First-principles data

hybrid DFT (HSE06) gives orthorhombic K2CmF6 (Immm) a calculated lowest direct bandgap of 2.40 eV and a calculated fundamental gap including spin–orbit effects of 2.34 eV. hybrid DFT (HSE06) predicts that orthorhombic BaPdP2O7 (Pnma) has a calculated lowest direct bandgap of 2.73 eV and a calculated fundamental gap including spin–orbit effects of 2.73 eV. hybrid DFT (HSE06) gives tetragonal Cs2TlMg2Br7 (I4/mmm) a calculated lowest direct bandgap of 4.98 eV, a calculated fundamental gap including spin–orbit effects of 4.44 eV and a calculated direct gap Eg,dir with spin-orbit coupling included of 4.76 eV. hybrid DFT (HSE06) predicts that SrB2S4 (R-3) has a calculated lowest direct bandgap of 3.94 eV and a calculated fundamental gap including spin–orbit effects of 3.94 eV. hybrid DFT (HSE06) predicts that C16H12MnN2O4 (P-1) has a calculated lowest direct bandgap of 2.68 eV. hybrid DFT (HSE06) predicts that triclinic C10H28Cl4N4O4 (P-1) has a calculated lowest direct bandgap of 7.06 eV and a calculated fundamental gap including spin–orbit effects of 7.00 eV. hybrid DFT (HSE06) gives trigonal Li2IBr (P3m1) a calculated lowest direct bandgap of 5.17 eV, a calculated fundamental gap including spin–orbit effects of 4.80 eV and a calculated direct gap Eg,dir with spin-orbit coupling included of 4.80 eV. r2SCAN+rVV10 predicts that tetragonal AcAgS2 (P-42_1m) has a calculated lowest direct bandgap of 1.62 eV and a calculated fundamental gap including spin–orbit effects of 1.62 eV. hybrid DFT (HSE06) gives monoclinic Na2ThGeS4 (P2/m) a calculated lowest direct bandgap of 2.49 eV, a calculated fundamental gap including spin–orbit effects of 2.20 eV and a calculated direct gap Eg,dir with spin-orbit coupling included of 2.49 eV. hybrid DFT (HSE06) gives monoclinic C9H14N4O3 (Pc) a calculated lowest direct bandgap of 4.96 eV and a calculated fundamental gap including spin–orbit effects of 4.62 eV. hybrid DFT (HSE06) predicts that Rh2S3 (R-3c) has a calculated lowest direct bandgap of 1.43 eV and a calculated fundamental gap including spin–orbit effects of 1.24 eV. Experimentally, Rh2S3 (Pbcn) has a band gap of 0.8 eV (300 K, thermal activation). r2SCAN+U predicts that rhombohedral ZnCrTi(PO4)3 (R3c) has a calculated lowest direct bandgap of 2.49 eV.